Computed values

1. monoclinic Ag2YGaGeO6 (C2, No. 5): HSE absorption edge at α = 10 μm⁻¹ 4.979 eV, R at 589 nm 10.88 %, index of refraction at 589 nm 1.985, extinction coefficient at 589 nm 0.000, index of refraction at 193 nm 2.127, extinction coefficient at 193 nm 1.071
2. In2Al4As5P (P3m1): GGA-PBEsol minimum optical phonon frequency ω_min at the Γ point (imaginary modes negative) 32.49 cm^-1
3. NbW2Ge2Si4 (Fmm2): r²SCAN cell length a 4.631 Å, b lattice parameter 8.036 Å, unit-cell edge length c 13.87 Å, ρ_calc 9.244 g cm⁻³, avg. NN distance rNN 2.639 Å
4. LaTaN2O (Fmmm): HSE V/N 13.0 Å³/atom
5. bcc Nb, -1% uniaxial strain along [001]: BEEF-vdW V/N 18.2 Å³/atom [observed: unstrained Nb (Im-3m): volume 17.98 Å³/atom (diffraction)]
6. Pb2Mg2S3Se (R3m): HSE calculated VBM–CBM gap 1.29 eV
7. monoclinic Pb5Se6 (C2/m, No. 12): r²SCAN ρ_calc 7.564 g cm⁻³, avg. NN distance rNN 2.966 Å, cell length a 7.394 Å, b lattice parameter 12.79 Å, unit-cell edge length c 7.424 Å, lattice parameter β (conventional cell) 109.2 °
8. trigonal Ti6Y2N (P-3m1, No. 164), at 3 GPa: GGA-PBEsol V/N 17.6 Å³/atom